Simulation summary

[PBEsol] Nb [Fddd], at 9 GPa: volume per atom = 17.0 Å³ per atom; vs measured: Nb (Im-3m) at ambient pressure: volume = 18.07 Å³/atom (diffraction)
[MS0] Mn2SrP2 [P-3m1]: net spin moment = 1.28 μ_B/atom
[PBEsol] Zn3PI3 [Pm]: CBM effective mass = 0.17 m0
[PBEsol] Zn3Cd4S5Te2 [R3m]: incompressibility = 56 GPa